DFT results

boron nitride in #187, 2D slab, 2 monolayers by LDA -> calculated direct band gap 4.356 eV; vs lab value: BN (hexagonal layered, P63/mmc): smallest direct gap = 6.36 eV (film, 300 K, photocurrent excitation spectroscopy)
PtSnS4 in #10 by vdW-DF-cx -> calculated direct band gap 0.932 eV
(100)-oriented GaScO3 surface in #12, t_film = 12.5 Å by PBE -> calculated direct band gap 3.585 eV
In8Te2Se5S in #6, 2D slab, 2 monolayers by PBE+D3(BJ) -> calculated direct band gap 1.055 eV
aluminum(III) oxide in #60 by PBE -> calculated direct band gap 5.312 eV; vs lab value: Al2O3 (R-3c): band gap = 8.8 eV
HfSSe in #156, 2D slab, 4 monolayers by HSE06@PBE -> calculated direct band gap 2.493 eV
W2Se3S in #8 by vdW-DF -> calculated direct band gap 1.513 eV
bismuth disulfide in #12 by PBE0@PBE -> calculated direct band gap 2.424 eV
KRbCl2 in #123 by HSE06@PBE -> calculated direct band gap 6.163 eV
GeSb2Se2Te2 in R3m, sheet, 1 layer by optB88-vdW -> calculated direct band gap 0.391 eV
W2S3Se in Cm, sheet, 1 layer by HSE06@PBE -> calculated direct band gap 2.311 eV
(001)-oriented B1 potassium fluoride surface, t_film = 5.3 Å by HSE06@PBE -> calculated direct band gap 7.060 eV; vs lab value: bulk KF (Fm-3m): band gap = 11.0 eV
HfSiO4 in Cmmm by PBE0@PBE -> calculated direct band gap 4.427 eV
MoWS2Se2 in #8, 2D slab, 1 monolayer by PBE0@PBE -> calculated direct band gap 2.727 eV; vs lab value: MoWS2Se2 (alloy, P63/mmc): optical gap = 1.74 eV (nanostructure, UV-Vis absorbance)
monoclinic aluminum orthoniobate by HSE06@PBE -> calculated direct band gap 5.816 eV
(110)-oriented zinc-blende SiGe surface, slab thickness 9.8 Å, H-passivated by HSE06@PBE -> calculated direct band gap 1.679 eV
CdZnCl4 in C2/m, sheet, 3 layers by HSE06@PBE -> calculated direct band gap 5.153 eV
Sn3ZrSe8 in #164, 2D slab, 1 monolayer by HSE06 -> calculated direct band gap 0.876 eV
Hg2SeTe in R3m, (11-20) surface, 9.1 Å film by r2SCAN -> calculated direct band gap 0.888 eV
ZrTiO4 in P21, (001) surface, 15.4 Å film by r2SCAN+rVV10 -> calculated direct band gap 2.991 eV; vs lab value: bulk ZrTiO4 (alloy, Pbcn): band gap = 3.65 eV (diffuse reflectance at room temperature)
ferroelectric lithium metatantalate by PBE0@PBE -> calculated direct band gap 6.281 eV; vs lab value: smallest direct gap = 4.9 eV (298 K)
(110)-oriented SnHfS4 surface in #74, t_film = 10.3 Å by LDA -> calculated direct band gap 1.067 eV
cristobalite-type germanium(IV) oxide in #92 by HSE06@PBE -> calculated direct band gap 5.071 eV; vs lab value: GeO2 (rutile, P42/mnm): band gap = 4.68 eV (10 K, optical absorption)
Ge2Bi3SbTe8 in Pm, sheet, 2 layers by rev-vdW-DF2 -> calculated direct band gap 0.551 eV
MoWO6 in #26 by HSE06@PBE -> calculated direct band gap 3.903 eV
K2NiF4-type caesium tetrachlorocadmate by HSE06 -> calculated direct band gap 4.875 eV
(001)-oriented alpha-cristobalite silicon(IV) oxide surface in #92, t_film = 8.8 Å by PBE+D3(BJ) -> calculated direct band gap 3.621 eV; vs lab value: bulk SiO2 (P42/mnm): optical gap = 8.75 eV (single crystal, 290 K, optical absorption threshold)
cotunnite-type CaH2 in Pnma by HSE06 -> calculated direct band gap 4.946 eV
diantimony trisulfide in #12 by revPBE+D3(BJ) -> calculated direct band gap 0.788 eV; vs lab value: Sb2S3 (Pnma): smallest direct gap = 1.72 eV (single crystal, direct, optical absorption)
Cd2SbPS6 in #8 by HSEsol -> calculated direct band gap 2.421 eV
(110)-oriented chalcopyrite zinc tin diphosphide surface in #122, t_film = 7.9 Å by PBE+D3(BJ) -> calculated direct band gap 1.131 eV; vs lab value: bulk ZnSnP2 (I-42d): band gap = 1.66 eV (298 K, direct)
potassium yttrium tetrafluoride, film with its surfaces parallel to the (11-20) planes, roughly 8 angstroms thick, using the ordered phase's crystallographic axes, outermost potassium atoms replaced by cesium by HSE06@PBE -> calculated direct band gap 8.376 eV